Q: What does HSE06 give for Nb7VSi8O32 (Cm)?
A: The computed band-gap energy is 1.0 eV.

Task: estimate the an optimally tuned hybrid with spin-orbit coupling result for tetragonal AgZn2GaS4 (I-42m, no. 121).
Answer: computed band-gap energy 3.2 eV

Q: What does evGW0 give for orthorhombic HfSnO4 (Cmmm, no. 65)?
A: The computed band-gap energy is 5.0 eV.

Q: What does r2SCAN give for orthorhombic CaNi2Al (Pmma, no. 51)?
A: The computed band-gap energy is 0.0 eV.

Q: What does DD-RSH-CAM with spin-orbit coupling give for monoclinic Zn3TeS2 (Cc, no. 9)?
A: The computed band-gap energy is 3.0 eV.

In the lab, CuP2 (P21/c) shows a band gap of 1.55 eV (optical absorption edge at room temperature).
Q: What does HSE06 give for monoclinic CuP2 (P21/c, no. 14)?
A: The computed band-gap energy is 1.5 eV.

Q: What does HSE06 give for tetragonal SnGeO4 (I41md, no. 109)?
A: The computed band-gap energy is 3.1 eV.

Task: estimate the HSE06 result for orthorhombic PbZn11Ti24O60 (Imm2, no. 44).
Answer: computed band-gap energy 3.8 eV

Q: What does r2SCAN+rVV10 give for tetragonal Tb2PbTe (I41/amd, no. 141) (remark: 4f levels left out)?
A: The computed band-gap energy is 0.0 eV.

Task: estimate the r2SCAN result for tetragonal TiTaGe (P4/nmm, no. 129).
Answer: computed band-gap energy 0.0 eV

Q: What does HSE06 give for Cs2AsP2 (Fmmm)?
A: The computed band-gap energy is 1.1 eV.

As measured, Li2ZnGeS4 (Pc) has a band gap of 3.49 eV (β, monoclinic).
Q: What does DD-r2SCANH with spin-orbit coupling give for monoclinic Li2ZnGeS4 (Pc, no. 7)?
A: The computed band-gap energy is 4.6 eV.

Task: estimate the an optimally tuned hybrid with spin-orbit coupling result for monoclinic RbAlI3 (P21/c, no. 14).
Answer: computed band-gap energy 5.0 eV

Task: estimate the r2SCAN+rVV10 result for tetragonal FeCuAl (P4/nmm, no. 129).
Answer: computed band-gap energy 0.0 eV

Task: estimate the r2SCANh result for monoclinic Zn12W11O44(SO4) (C2, no. 5).
Answer: computed band-gap energy 4.2 eV

Task: estimate the r2SCAN result for rhombohedral Li3Ga7 (R-3m, no. 166).
Answer: computed band-gap energy 0.0 eV

Task: estimate the HSE06 with spin-orbit coupling result for tetragonal AgIn3As2Te2 (P-4m2, no. 115).
Answer: computed band-gap energy 0.2 eV

Task: estimate the HSE06 result for Li8AgTa7O24 (P1).
Answer: computed band-gap energy 1.5 eV

Task: estimate the DD-r2SCANH with spin-orbit coupling result for La3YO6 (R-3).
Answer: computed band-gap energy 6.4 eV

Q: What does r2SCAN+rVV10 give for rhombohedral TlBiTe2 (R-3m, no. 166) (remark: without spin-orbit coupling)?
A: The computed band-gap energy is 0.6 eV.

Q: What does r2SCAN give for orthorhombic Ho2Ni2Bi (Cmmm, no. 65) (remark: 4f levels left out)?
A: The computed band-gap energy is 0.0 eV.

Task: estimate the DD-r2SCANH with spin-orbit coupling result for trigonal BaZnO2 (P3121, no. 152).
Answer: computed band-gap energy 5.0 eV

Measurements on BaS3 (P-421m) find a band gap of 2.6 eV (film, 295 K, optical transmission).
Task: estimate the r2SCAN+rVV10 result for tetragonal BaS3 (P-421m, no. 113).
Answer: computed band-gap energy 1.8 eV

Q: What does HSE06 give for tetragonal Ca3BN3 (P4/mmm, no. 123)?
A: The computed band-gap energy is 1.3 eV.